Simulation summary

Calculations on valentinite (Sb2O3) with r2SCAN yield a valence-band separation Ev1 − Ev2 of 0.11 eV.
With r²SCAN+U, we obtain for Sr16Ti12O39 [P1, no. 1] a volume per atom of 13 Å^3/atom.
Calculations on LaScP2 [R-3m, no. 166] with r2SCAN yield an E_f of -1.7 eV per atom.
Calculations on C10H8FeN4O2 [P-1] with r²SCAN+rVV10 yield a first-neighbor distance r(C–H) of 1.08 Å, a first-neighbor distance r(O–N) of 1.19 Å, a first-neighbor distance r(C–N) of 1.34 Å and a first-neighbor distance r(Fe–N) of 1.61 Å.
With HSE06, we obtain for Cs2CdZnCl6 [Fm-3m, no. 225] a calculated band-gap energy of 3.1 eV.
With r²SCAN+SOC, we obtain for Sr2ZnBiP [P21/m] a hole-band spin splitting of 0.00 meV, a VB spin-splitting coefficient α of 0.00 eV Å, a SOC-induced conduction-band spin splitting of 0.00 meV and a conduction-band spin-splitting constant α of 0.00 eV Å.
Calculations on CaSbTe2F [P4/nmm, no. 129] with r²SCAN+rVV10 yield an E_f of -1.7 eV per atom.
Calculations on AgF2 [Immm, no. 71] with HSE06 yield a calculated band-gap energy of 2.7 eV. Experiment gives AgF2 (alpha-AgF2, Pbca) a band gap of 2.2 eV (ceramic, spectroscopic ellipsometry).
Calculations on Ti2S3 [R-3] with r2SCAN yield a calculated band-gap energy of 0.0 eV.
With r²SCAN+rVV10, we obtain for Ge5Te6 [C2/m, no. 12] a first-neighbor distance r(Ge–Te) of 2.81 Å.
With r²SCAN+rVV10, we obtain for KYPaS4 [Imma, no. 74] a site-projected magnetic moment of Pa of 0.93 Bohr magnetons.
Calculations on ScFeBC [P4/nmm] with r2SCAN yield a compression modulus of 165 GPa.